DFT results

Crystal & Space group & System & experiment & Functional & Remark & Result \\
\hline
ordered AgIn$_{1.5}$Al$_{1.5}$ & R32, no. 155 & - & - & DFT-HSE06 & doubtful: it relaxed to a cell whose proportions differ from the given one's by over 8% & electronic density of states near the Fermi level (within about 0.2 eV) 0.391 states/eV per atom \\
AgCuPS$_{4}$ & I$\bar{4}$, no. 82 & ε$_{biax}$ = -1.5% in the (001) plane & - & PET-OMAD-S (machine-learned potential) & without LO-TO splitting & highest optical phonon frequency at Γ 514 1/cm \\
ordered Ba$_{0.2}$Sr$_{0.6}$Ca$_{0.2}$O & Cm, no. 8 & - & - & DFT-HSE06 & - & computed E$_{g}$ 4.45 eV \\
Li$_{4}$OCl$_{2}$ & I4/mmm, no. 139 & - & - & DFT (LDA) & - & average volume per atom 12.3 Å³/atom \\
ordered Cd$_{0.5}$Hg$_{0.5}$O & Pmmn, no. 59 & - & - & optB88-vdW & doubtful: the cell and its end members may not have kept one structure & ΔH$_{mix}$ relative to HgO (Pnma) and CdO (Pnma) 62.59 meV atom⁻¹ \\
Ti$_{2}$MoPt & Fm$\bar{3}$m, no. 225 & using the Hf$_{2}$MoPt cell parameters & - & DFT-PBEsol & - & computed E$_{g}$ 0.00 eV \\
ordered In$_{0.75}$Al$_{0.25}$P & I$\bar{4}$2m, no. 121 & ε$_{biax}$ = -0.8% in the (100) plane & - & DFT-r2SCAN & - & average volume per atom 24.1 Å³/atom \\
Heusler Co2MnGa & Fm-3m & - & formation enthalpy = -120 kJ/mol, or -0.312 eV/atom (powder, 298 K, high-temperature direct synthesis calorimetry) & DFT-PBEsol & - & formation energy from the elements -0.24 eV per atom \\